DFT results

The (010) surface of CaLaNiCu [Amm2] (5.9 Å film) was studied in vdW-DF-cx, where its computed band gap E<sub>g</sub> equals 0.0 eV. Within HSE06 hybrid DFT, the (10-10) surface of Ti2RuAl3 [P63/mmc] (8.8 Å film) is found to have a computed band gap E<sub>g</sub> of 0.0 eV. B<sub>4</sub>As<sub>3</sub>P [P-43m] was studied in WC, where its computed band gap E<sub>g</sub> equals 1.1 eV. PtS<sub>2</sub> [Fd-3m] was studied in GGA-PBEsol, where its computed band gap E<sub>g</sub> equals 1.3 eV. Measurements on PtS2 (P-3m1) find a band gap of 0.95 eV. The (010) surface of Zr2CrN3 [Immm] (9.0 Å film) was studied in HISS, where its computed band gap E<sub>g</sub> equals 0.0 eV. The (001) facet of AuO [C2/c] (t<sub>film</sub> = 10.2 Å) was studied in HSE06 hybrid DFT, where its computed band gap E<sub>g</sub> equals 0.0 eV. The (001) facet of BaTeS<sub>3</sub> [Pnma] (t<sub>film</sub> = 5.5 Å) was studied in HSE06 hybrid DFT, where its computed band gap E<sub>g</sub> equals 2.9 eV. Within AM05, BaYCuSe3 [P21/m] is found to have a computed band gap E<sub>g</sub> of 0.6 eV. A (010) film of PtAg3 (about 8 Å thick ({110} on the underlying cubic axes)) was studied in HISS, where its computed band gap E<sub>g</sub> equals 0.0 eV. The (100) facet of Al<sub>2</sub>Au<sub>2</sub>Zr [P4/nmm] (t<sub>film</sub> = 6.1 Å) was studied in v2-sregTM, where its computed band gap E<sub>g</sub> equals 0.0 eV. IrCaO<sub>4</sub> [P2<sub>1</sub>/c] was studied in DFT-LDA, where its computed band gap E<sub>g</sub> equals 0.0 eV. Within r2SCAN0, Ni<sub>2</sub>YLaO<sub>5</sub> [Pm] is found to have a computed band gap E<sub>g</sub> of 4.6 eV. The (11-20) facet of PbSe [P6<sub>3</sub>/mmc] (t<sub>film</sub> = 4.2 Å) was studied in sX-LDA, where its computed band gap E<sub>g</sub> equals 1.5 eV. Experiment gives bulk PbSe (Fm-3m) a band gap of 0.26 eV (295 K, optical absorption edge). Within PBEsol+DMFT, NiPtCoFe [I-4m2] is found to have a computed band gap E<sub>g</sub> of 0.0 eV. AuAgS<sub>2</sub> [C2/m] was studied in HISS, where its computed band gap E<sub>g</sub> equals 0.9 eV. The (100) facet of Ni<sub>2</sub>YbP<sub>2</sub> [I4/mmm] (t<sub>film</sub> = 9.6 Å) was studied in HSE06 hybrid DFT, where its computed band gap E<sub>g</sub> equals 0.0 eV. The (100) facet of ordered ZnS<sub>0.8</sub>Se<sub>0.2</sub> [I-4m2] (t<sub>film</sub> = 3.8 Å) was studied in HSE06 hybrid DFT, where its computed band gap E<sub>g</sub> equals 3.7 eV. Within HSE06 hybrid DFT, the (100) surface of GaAl2AsSb2 [I-4m2] (8.5 Å film) is found to have a computed band gap E<sub>g</sub> of 1.3 eV. The (110) facet of wolframite-type MoMgO<sub>4</sub> (t<sub>film</sub> = 7.2 Å) was studied in HISS, where its computed band gap E<sub>g</sub> equals 5.2 eV. Measurements on MoMgO4 (C2/m) find an optical gap of 4.97 eV (the energy at which the edge's Urbach tails converge, from 100 to 500 K, by optical absorption, on a single crystal). Within DFT-LDA, Be<sub>2</sub>Si<sub>2</sub>As<sub>3</sub>P [C2] is found to have a computed band gap E<sub>g</sub> of 0.9 eV. Within HSE06+D3, Bi<sub>2</sub>Te<sub>3</sub> [Pnma] is found to have a computed band gap E<sub>g</sub> of 1.0 eV. Measurements on Bi2Te3 (phase not stated) find a band gap of 0.15 eV (approximate value). AlRuCrHf [F-43m] was studied in AM05, where its computed band gap E<sub>g</sub> equals 0.0 eV. Within SOGGA, V3Ni2 [Fmmm] is found to have a computed band gap E<sub>g</sub> of 0.0 eV. Within HSE06 hybrid DFT, a (110) film of TiPd2Sn (about 9 Å thick, with Ni for the outermost Pd) is found to have a computed band gap E<sub>g</sub> of 0.0 eV.